DFT results

rhombohedral K₂TeI₆ (space group R3̄, no. 148) / HSE06+D3 / density 4.110 g/cm3 / average distance from each atom to its closest neighbor 3.072 Å / lattice parameter a 8.318 Å / unit-cell edge length c 19.57 Å / average distance from the K site to its 6 nearest neighbors 3.706 Å
β-O (space group R3̄m, no. 166) / DFT (LDA) / maximum atom-resolved spin moment 1.000 μB / relative total energy (C2/m phase taken as zero) 11.12 meV per atom
MnNi2Ga3 (space group P4/mmm) / DFT (PBEsol) (remark: not the ground state) / mean atomic volume 12.1 Å³ per atom
trigonal Pt₃Ir₂Co₅ (space group P3m1, no. 156) / PET-OMat-S (machine-learned potential) / mean atomic volume 13.4 Å³ per atom
WMo2ReS8, sheet / r2SCAN+rVV10 / theoretical VBM–CBM gap 0.00 eV
orthorhombic LaGaO₃ (space group Imma, no. 74) / hybrid DFT (HSE06) / theoretical Eg^dir 5.345 eV; vs measured: LaGaO3 (Pnma): band gap 4.4 eV
rhombohedral CsICl₆ (space group R3̄, no. 148) / HSE06+BSE / median optical transition energy E_med 7.248 eV
CuZnGa2 (space group Cmcm) / hybrid DFT (HSE06) / heat of formation -0.02 eV atom⁻¹
monoclinic SnPt₄S₁₀ (space group C2/m, no. 12), at 3 GPa / r2SCAN+D3(BJ) / lattice parameter a 20.92 Å / unit-cell edge length b 3.563 Å / unit-cell edge length c 7.942 Å / density 7.404 g/cm3 / average distance from each atom to its closest neighbor 2.390 Å / distance from sulfur to the closest atom in its first coordination shell 2.377 Å
Co2Pd2Pt (space group I4mm) / PET-OMat-S (machine-learned potential) / Voigt–Reuss–Hill shear modulus 74.09 GPa / modulus of elasticity (Hill average) 196.1 GPa / elastic stiffness coefficient c11 319.6 GPa / elastic stiffness coefficient c12 96.30 GPa / elastic stiffness coefficient c13 149.6 GPa / elastic stiffness coefficient c33 237.6 GPa
tetragonal ZnMnAsO (space group P4/nmm, no. 129), spins up-down-up-down / DFT (r2SCAN) / maximum atom-resolved spin moment 4.076 μB / relative total energy (ferromagnetic start = 0) 7.769 meV per Mn atom
rhombohedral InGeSb (space group R3m, no. 160) / PET-OMAD-S (machine-learned potential) / Voigt–Reuss–Hill shear modulus 17.93 GPa / modulus of elasticity (Hill average) 46.87 GPa / elastic stiffness coefficient c11 61.51 GPa / elastic stiffness coefficient c12 29.68 GPa / elastic stiffness coefficient c13 30.69 GPa / elastic stiffness coefficient c33 59.53 GPa
orthorhombic AgH₂OCl (space group Pmma, no. 51), +2% biaxial strain in the (001) plane / PET-MAD-S 1.6 (machine-learned potential) / mean atomic volume 14.4 Å³ per atom
Rh4NiMn5 (space group P3m1) / hybrid DFT (HSE06) / average DOS within approximately ±0.2 eV of the Fermi level 0.497 states/eV per atom / spin polarization around the Fermi energy -9.51 % / maximum atom-resolved spin moment 4.245 μB
tetragonal NbPd (space group P4/mmm, no. 123) / DFT (LDA) / power reflection coefficient at 589 nm 67.35 % / optical constant n at 589 nm 2.239 / Im(ñ) at 589 nm 4.115 / optical constant n at 193 nm 1.119 / Im(ñ) at 193 nm 2.565 / lowest zone-center optical phonon frequency (negative if imaginary) 155.5 1/cm
cubic V₃Co₂Al (space group Fd3̄m, no. 227) / DFT (PBE) / lattice parameter a 10.71 Å